DFT results

crystal  space group  system  theory  remark  result  measured
TiNi6P4  P-6m2  -  SevenNet-l3i5 (machine-learned potential)  -  stiffness matrix element C44 46.54 GPa; Poisson's ratio (Voigt–Reuss–Hill average) 0.392; longitudinal sound velocity v_l (polycrystalline) 6.299 km/s; S-wave velocity of the polycrystalline material 2.655 km/s; elastic Debye temperature θ_D 393.9 K  -
InPO2S2  P1  -  r2SCAN  -  effective mass of electrons 0.55 mₑ  -
NaMgAgF6  P312  -  r2SCAN  -  volume 13.1 A^3/atom  -
wurtzite BP  P6_3mc  -3.6% uniaxial strain along [0001], other dimensions held  SOGGA11  -  E_strained − E_unstrained 23.65 meV/atom; uniaxial normal stress (compression negative) -18.82 GPa  -
Sc2FeRu  P4/mmm  -  WC  -  magnetic moment per atom 0.27 μB per atom  -
LaPd2Au  R-3m  -  PBEsol  -  ρ(300 K) 19.8 μΩ-cm  -
Li3HF2  P-3m1  -  PBEsol  -  ΔE_f -2.12 eV per atom  -
K3Ag3As2  R-3m  -  PBEsol+SOC  doubtful: it includes the strain energy of another functional's geometry  ΔE_f -0.33 eV per atom  -
Ti3Mo2  R-3m  -  PBEsol  -  min. optical phonon freq. at Γ (imag. as negative) 152.4 cm⁻¹; phonon-limited basal-plane resistivity at 300 K 58.99 μΩ-cm; phonon contribution to the c-axis resistivity at 300 K 32.99 μΩ-cm; electron-phonon interaction constant lambda 0.753; mean free path of electrons at 300 K 2.128 nm  -
Ga2AlSb3  C222  -  r2SCAN  -  ΔE_f -0.24 eV per atom  -
GePb3  I-42d  -  LDA  -  stiffness matrix element C33 57.15 GPa; stiffness matrix element C44 23.99 GPa; Poisson's ratio (Voigt–Reuss–Hill average) 0.300; longitudinal sound velocity v_l (polycrystalline) 2.736 km/s; S-wave velocity of the polycrystalline material 1.462 km/s; elastic Debye temperature θ_D 151.5 K  -
Y2IrNi3  R-3m  -  HSE06  -  incompressibility 144 GPa  -
CuZn2Al  I-4m2  -  PET-OMat-S (machine-learned potential)  -  ΔE_f -0.04 eV per atom  -
Be4ZrTi  Immm  -1% biaxial strain in the (001) plane  PET-MAD-S 1.6 (machine-learned potential)  -  volume 12.5 A^3/atom  -
HgZn3STe3  P3m1  +1.6% biaxial strain in the (10-10) plane  r2SCAN  -  volume 28.3 A^3/atom  -
AlTaGe  P4/nmm  -  HSE06  -  mean density of states in a window of roughly ±0.2 eV centred on E_F 0.349 states/eV per atom  -
AuInSb  P3m1  -  PBEsol  -  ΔE_f -0.07 eV per atom  -
AuGe2SiP4  Fmm2  -  PBEsol  doubtful: the cell's symmetry or starting geometry may have kept it from a lower structure  mean density of states in a window of roughly ±0.2 eV centred on E_F 0.321 states/eV per atom  -
RuAl5  I4/mcm  -  TM  -  volume 16.2 A^3/atom  -
LaSc2NS2  P-3m1  -  PBEsol  -  stiffness matrix element C33 209.4 GPa; stiffness matrix element C44 95.37 GPa; Poisson's ratio (Voigt–Reuss–Hill average) 0.255; longitudinal sound velocity v_l (polycrystalline) 6.512 km/s; S-wave velocity of the polycrystalline material 3.737 km/s; elastic Debye temperature θ_D 481.9 K  -
BaSrW2O8  I-4  -  PBEsol  doubtful  effective mass of electrons 1.87 mₑ  -
ScGa6AlN8  P-42m  -  PBEsol  -  static dielectric constant κ 10.7  -
Na2MoBr6  R-3  -  PBEsol  -  mean density of states in a window of roughly ±0.2 eV centred on E_F 0.601 states/eV per atom; spin polarisation of the electronic states near the Fermi level 100 %; largest local spin magnetic moment μ_spin 1.989 μ_B  -
CdSiS3  R-3  -  r2SCAN+D3(BJ)-ATM  -  mean electronic dielectric constant ε_∞ 7.673; directionally averaged long-wavelength refractive index 2.770  -
Sc2ZnAl3  R-3m  -  HSE06  -  ΔE_f -0.50 eV per atom  -
KNa2YCl6  R3  -  PET-OMAD-S (machine-learned potential)  -  incompressibility 19 GPa  -
PbAu2ZnGa  P3m1  -  HSE06  -  mean density of states in a window of roughly ±0.2 eV centred on E_F 0.347 states/eV per atom  -
tetradymite-type Bi2Te2Se  -  -  PBE0  -  computed minimum direct band gap 1.194 eV  band gap 0.3 eV (n-type)
Li3Sb  Fm-3m  +2.4% shear strain between [110] and [001]  PBEsol+SOC  -  computed minimum direct band gap 2.097 eV  Li3Sb (Fm-3m): smallest direct gap 3.1 eV (film, optical)
Sr2TiPbO6  C2/m  -  HSE06  -  computed E_gap 3.21 eV  -
ZrNiSi  Pnma  -  OFR2  doubtful: it includes the strain energy of another functional's geometry  ΔE_f -0.92 eV per atom  -
Pb2HfTiO6  Imm2  at 4 GPa  PBEsol  -  maximum first-shell O–neighbour separation r_max 2.091 Å; relative change in volume ΔV/V_0 -3.200 %  -